{"compound": "Sr3P2", "space_group": "P-3m1", "method": "r²SCAN", "mean electron effective mass [electron masses]": 0.44}
{"compound": "PtZn₃", "space_group": "Pmmn, No. 59", "method": "HSE06", "density of states within about 0.2 eV of the Fermi level [states/eV per atom]": 0.232}
{"compound": "BaZnO₂", "space_group": "Cmcm, No. 63", "method": "PBEsol+D3(BJ)", "theoretical widest gap near the Fermi level [eV]": 2.261, "theoretical gap between filled and empty levels [eV]": 2.261}
{"compound": "MnO₂", "space_group": "Pnnm, No. 58", "method": "HISS", "largest spin moment on one atom [μB]": 2.693, "experimental value": "MnO2 (P42/mnm): ordered moment = 2.34 μB (for Mn)"}
{"compound": "Mo₂Ru₃Ni₃", "space_group": "P6̄m2, No. 187", "method": "r²SCAN", "density of states within about 0.4 eV of the Fermi level [states/eV per atom]": 0.789}
{"compound": "SrPtIn", "system": "(001) film, about 14 Å thick (on the ordered crystal's own axes), with Au for the outermost Pt", "method": "r²SCAN", "density of states within about 0.2 eV of the Fermi level [states/eV per atom]": 0.540}
{"compound": "Rh₄Co", "space_group": "C2/m, No. 12", "method": "SevenNet-l3i5 (machine-learned potential)", "bulk modulus [GPa]": 246}
{"compound": "Mg₂Ge₂SbAs₂P", "space_group": "C2, No. 5", "method": "r²SCAN", "transverse speed of sound in a polycrystal [km/s]": 2.625, "elastic Debye temperature [K]": 296.5}